Calculated properties

According to DFT (PBEsol), the (0 0 1) face of Ge1 O4 Si1 (P-421m) (film thickness 11.1 Å) has an ionization energy of 6.43 eV.
According to DFT-LDA, zircon-type yttrium arsenate (I41/amd) has a Voigt–Reuss–Hill shear modulus of 56.79 GPa, a Young's modulus E in the Hill approximation of 151.0 GPa, an elastic stiffness coefficient c11 of 271.7 GPa, an elastic stiffness coefficient c12 of 47.21 GPa, an elastic stiffness coefficient c13 of 95.27 GPa and an elastic stiffness coefficient c33 of 328.7 GPa.
According to DFT (PBEsol), the (11-20) face of Al1 Cu1 Ni1 (P3m1) (film thickness 6.6 Å) has a work function φ of 4.50 eV.
In the lab, GaN (P63mc) shows a formation enthalpy of -0.81 eV/atom (298 K, thermochemical tables). At the DFT-LDA level, beta-gallium nitride (remark: doubtful: it includes the strain energy of another functional's geometry) shows a formation energy of -0.95 eV per atom.
At the r2SCAN meta-GGA level, the (1 1 1) face of CaF2-type cobalt disilicide (film thickness 9.2 Å) shows a nearest-neighbor distance averaged over all atoms of 2.285 Å, a film thickness measured between the outermost atomic centers of 7.496 Å and a minimum distance between any two atoms of 2.266 Å.
According to WC, niobium on the titanium site (NbTi) (site 1 of 2) in Ge1 Si3 Ti4 (Pmmm) (Nb doping level: 25%) has a density of states within about 0.4 eV of the Fermi energy of 0.597 states/eV per atom.
At the r2SCAN meta-GGA level, a neutral thorium vacancy (VTh) (next to 4 Ga and 8 Si) in Ga1 Si1 Th1 (I-4m2) (30 atoms per supercell, pure elements as reference) shows a defect formation energy of 3.36 eV.
According to optB86b-vdW, a sheet of BiAsSeTe2 (R3m) (3 layers) (remark: doubtful) has an electron affinity χ of 4.82 eV.
At the SevenNet-0 (machine-learned potential) level, the (11-20) face of Ag1 Au1 (P-6m2) (film thickness 8.6 Å) shows a specific surface energy of 0.85 J m⁻².
According to MACE-MPA-0 (machine-learned potential), Fe1 Mn1 Ni9 Pt1 (P4mm) has a volume of 11.6 A^3/atom.
According to DFT (PBE), a neutral Sc vacancy in ScGaN2 (R-3m) (28-atom cell) has a calculated widest DOS gap near the Fermi level EF of 1.866 eV and a calculated energy gap between occupied and unoccupied states of 0.000 eV.
At the DFT (PBEsol) level, the (1 0 0) face of Mg1 O2 Zn1 (Pmn21) (film thickness 6.5 Å) shows an electron affinity χ of 3.57 eV.